Compound  Space group  Case  Theory  Remark  Result  lab value
(010) monoclinic MgV2O6 surface  C2/m  slab thickness = 6.9 Å  CHGNet 0.3.0 (machine-learned potential)  -  surface formation energy 0.32 J/m2  -
hexagonal ordered Hf0.5Zr0.5N  P-6m2  neutral O interstitial, supercell size: 36 atoms  DFT (PBEsol)  -  maximum host-atom displacement 0.269 angstrom  -
orthorhombic Ca2Pd3AuSi4  C222  -  PET-MAD-S 1.6 (machine-learned potential)  -  volume 17.7 Å³/atom  -
(100) orthorhombic ordered Ga0.5Al0.5N surface  Pmn21  slab thickness = 6.3 Å  HSE06@PBE  -  calculated band-gap energy 3.44 eV  -
(110) cubic LiPd2Sn surface  Fm-3m  slab thickness = 4.5 Å  RPBE  -  electron work function 3.94 eV  -
zinc-blende GaP  F-43m  neutral P vacancy, 32-atom cell  revPBE  doubtful  net spin magnetisation per cell 0.264 μ_B; largest on-site spin moment 0.035 μ_B  -
antifluorite Li2S  Fm-3m  -  r2SCAN meta-GGA  -  volume 15.4 Å³/atom  volume 15.62 Å³/atom (diffraction)
Y3GaAlN5  Cm  -  DFT (PBEsol)  -  formation enthalpy -1.28 eV per atom  -
(100) tetragonal HfO2 surface  P42/nmc  slab thickness = 10.7 Å  rSCAN  -  IP 6.04 eV  -
Ti2TaAl3  Pmmm  (110) surface, 4.6 Å film  RPBE  -  electron work function 4.14 eV  -
BiSbTe3  -  two-dimensional structure  DFT (PBE)  -  IP 5.20 eV  -
hexagonal Ti2Ga  P63/mmc  Sn-for-Ga substitution, 1 of 12 replaced  DFT (PBE)  -  cell parameter a 4.547 angstrom; lattice constant c 5.485 angstrom; average bond length at the dopant site (11 nearest neighbors) 2.883 angstrom; relative variation of the volume per atom 1.205 %  -
hexagonal CoPdSi  P-62m  Ge-for-Si substitution (next to 6 Co and 3 Pd), 1 of 9 replaced  DFT (PBEsol)  doubtful  net spin magnetisation per cell 4.245 μ_B  -
rhombohedral BiSb3  R3m  -  DFT (PBE)  doubtful  density of states N(E) averaged over approximately E_F ± 0.2 eV 0.057 states/eV per atom  -
(001) orthorhombic AuAg3 surface  Pmmn  slab thickness = 14.9 Å  DFT (PBE)  doubtful: the k-mesh, or the interpolation on it, may be too coarse  density of states N(E) averaged over approximately E_F ± 0.2 eV 0.260 states/eV per atom  -
rhombohedral ordered Sn0.5Ge0.5S0.5Te0.5  R3m  -  PET-OMAD-S (machine-learned potential)  without LO-TO splitting  ω_max(Γ) 202 cm⁻¹  -
trigonal Ga3Al3N5P  P3m1  neutral P antisite on the N site (site 1 of 5), pure-element reservoirs, 36-atom supercell  DFT (PBEsol)  -  defect formation enthalpy ΔH_f 2.76 eV  -
orthorhombic Sb2Se3  Pnma  two-dimensional structure, 2-layer  PBEsol+D3  doubtful  average electron effective mass 0.19 m0  -
In5GaTeSe5  -  sheet  DFT (PBEsol)  doubtful  electron affinity χ 4.21 eV  -
B2 NiGa  Pm-3m  neutral Ni vacancy, 32-atom cell, Ga-rich  BLYP  doubtful: it includes the strain energy of another functional's geometry  defect formation enthalpy ΔH_f -0.53 eV  -
FeN  -  (110) film, about 9 Å thick, with Mn for the outermost Fe  DFT-LDA  -  electron work function 5.39 eV  -
trigonal ordered Ge0.75Si0.25  P3m1  B-for-Si substitution (site 1 of 2), 1 of 8 replaced  DFT (PBEsol)  -  cell parameter a 3.923 angstrom; lattice constant c 12.93 angstrom; average bond length at the dopant site (4 nearest neighbors) 2.154 angstrom; relative variation of the volume per atom -2.676 %  -
orthorhombic ordered Mg0.25Cd0.25Zn0.5O  Amm2  Ga-for-Cd substitution, 1 of 4 replaced  DFT (PBEsol)  -  calculated max. energy gap near E_F 0.881 eV; calculated E_gap (HOMO-LUMO) 0.000 eV  -
orthorhombic TiSi  Cmmm  Sb-for-Si substitution, 1 of 16 replaced  r2SCAN meta-GGA  -  density of states N(E) averaged over approximately E_F ± 0.4 eV 0.576 states/eV per atom  -